Simulation summary

compound & symmetry & system & experimental value & functional & volume [Å³ per atom] \\
\hline
iron monoantimonide & Cmcm & - & - & PET-OMat-S (machine-learned potential) & 17.5 \\
rock-salt magnesium sulphide & - & - & volume = 17.61 Å³/atom (diffraction) & LDA & 17.2 \\
nickel disilicide & Fm-3m & - & volume = 13.17 Å³/atom (diffraction) & PBEsol & 13.1 \\
Mo3Ru6Co & P3m1 & -2.25% biaxial strain in the (0001) plane & - & PBEsol & 13.3 \\